Calculated properties

Within MACE-MPA-0 (machine-learned potential), V_Cd (q = 0) (site 1 of 3) in MgCd (#156) (magnesium-rich, 24 atoms/cell) is found to have an energy of formation of 0.37 eV.
Ruddlesden-Popper Ba2ZrS4 was studied in HSE06@PBE, where its theoretical E_g (direct) equals 1.763 eV.
A sheet of BiSbSe2Te (R3m) (1 layer) was studied in DFT (PBE), where its CBM depth below vacuum equals 4.66 eV.
Within DFT (PBEsol), a (0001) film of Fe (about 10 Å thick, with Cu for the outermost Fe) (remark: doubtful) is found to have a mean NN distance of 2.369 Å, a z_max − z_min of the atomic positions of 7.916 Å and a nearest-neighbour separation between a substitutional atom and the host film of 2.521 Å.
A two-dimensional structure of gamma-gallium selenide (#160) (thickness of 2 layers) was studied in HSE06@PBE, where its theoretical band gap E_g equals 2.35 eV. Experiment gives GaSe (R3m) a band gap of 3.0 eV (film, doped, 2 layers, 77 K, Scanning tunnelling spectroscopy).
InGaNAs (R3m) was studied in DFT (PBEsol), where its length of lattice vector a equals 3.606 Å and its cell length c equals 19.86 Å.
Within DFT (PBE), the (010) facet of SiGe (#8) (3.9 Å thick hydrogen-passivated film) is found to have a theoretical band gap E_g of 2.03 eV. In experiments on Si0.5Ge0.5 (alloy, amorphous), the optical gap is 1.45 eV (film, hydrogenated a-Si,Ge:H, about 50 at.% Ge, glow discharge, Tauc plot).
Within DFT (PBEsol), Ag_Pd in Pd (palladium) (doped with 12.5% silver) is found to have a length of lattice vector a of 3.898 Å, a ⟨d⟩ from the doped site to its 12 NNs of 2.757 Å and a lattice volume change on a per-atom basis of 1.569 %.
The (110) facet of ScVMnCo (#99) (film 4.1 angstroms in thickness) was studied in DFT (PBEsol) (remark: doubtful), where its theoretical band gap E_g equals 0.00 eV.
The (100) facet of B3NP2 (#44) (film 9.0 angstroms in thickness) was studied in vdW-DF-cx, where its theoretical band gap E_g equals 1.07 eV.
Within DFT-LDA, the (11-20) facet of Y3C2Br (#164) (film 3.6 angstroms in thickness) is found to have a surface energy of 1.32 J m⁻².
The (010) facet of thenardite-type silver sulfate (film 5.7 angstroms in thickness) was studied in r2SCAN meta-GGA, where its ionization potential (IP) equals 6.59 eV.